ordered W0.5Mo0.5Ge2 (Cmmm) by vdW-DF3-opt2 (remark: doubtful: it includes the strain energy of another functional's geometry) -> formation energy per atom 0.0 eV/atom
Sr2SiF8 (C2/m) by HSE06 hybrid DFT -> formation energy per atom -3.8 eV/atom
cobalt phosphoselenide (CoPSe) (Pbca) by r2SCAN+rVV10 (remark: doubtful: it includes the strain energy of another functional's geometry) -> formation energy per atom -0.5 eV/atom
CaBaGe (Pnma) by PET-MAD-S 1.6 (machine-learned potential) -> formation energy per atom -0.7 eV/atom
InRh2Zr2 (P4/mbm) by DFT (PBEsol) -> formation energy per atom -0.7 eV/atom
Sc2NO (C2/c) by r2SCAN+D3(BJ) -> formation energy per atom -2.9 eV/atom
TaZrScO6 (P4_2nm) by TM (remark: doubtful: it includes the strain energy of another functional's geometry) -> formation energy per atom -3.3 eV/atom
AlCuAg2Sc4 (R-3m) by r2SCAN+D3(BJ)-ATM (remark: doubtful: it includes the strain energy of another functional's geometry) -> formation energy per atom -0.3 eV/atom
YRh2PdGa4 (R-3m) by r2SCAN meta-GGA -> formation energy per atom -0.7 eV/atom
Zn3SrBa3F14 (P31m) by SevenNet-0+D3(BJ) (machine-learned potential) -> formation energy per atom -3.2 eV/atom
RuAsSe (P2_1) by r2SCAN meta-GGA -> formation energy per atom -0.5 eV/atom
Mg4HgCdS4Se2 (Pm) by DFT (PBEsol) -> formation energy per atom -1.0 eV/atom
BaSi7P10 (P1) by SevenNet-0+D3(BJ) (machine-learned potential) -> formation energy per atom -0.4 eV/atom
Pt2SnS2Se4 (C2/m) by TM (remark: doubtful: it includes the strain energy of another functional's geometry) -> formation energy per atom -0.4 eV/atom
ordered Al0.5Ga0.5N (P3m1) by WC (remark: doubtful: it includes the strain energy of another functional's geometry) -> formation energy per atom -1.2 eV/atom
Ta2N (P-31m) by r2SCAN+SOC (remark: doubtful: it includes the strain energy of another functional's geometry) -> formation energy per atom -1.0 eV/atom; vs experimental value: formation enthalpy = -270.7 kJ/mol (298.15 K, combustion bomb calorimetry)